Computed values

formula; space group; system; functional; result; lab value
monoclinic Pb2SiSe4; No. 14; uniaxial [001] strain of +3%, laterally clamped; HSE06@PBE; computed direct gap Eg,dir 2.427 eV; -
tetragonal BST50; No. 123; -0.75% [001] uniaxial strain; DFT (PBE); "lowest q = 0 optical phonon frequency ν_opt (minus sign if imaginary) -189.1 cm^-1; mean clamped-ion dielectric constant 6.533; mean long-wavelength refractive index 2.556"; Ba0.5Sr0.5TiO3 (alloy, Pm-3m): electronic permittivity = 5.43 (298 K, square of refractive index, film deposited at 25% OMR, refractive index squared), refractive index = 2.37 (film, at 600 nm, 298 K)
Ba2LaNbO6; C2/m; -; PET-OMAD-S+D3(BJ) (machine-learned potential); mean atomic volume 15.7 A^3/atom; volume = 15.61 Å³/atom (300 K, diffraction)
hexagonal ordered Ru2Ge0.5Si0.5; No. 187; -; DFT (PBE); "lattice parameter a 4.255 Å; c lattice constant 5.298 Å; density 10.10 g/cc; mean nearest-neighbour distance 2.507 Å"; -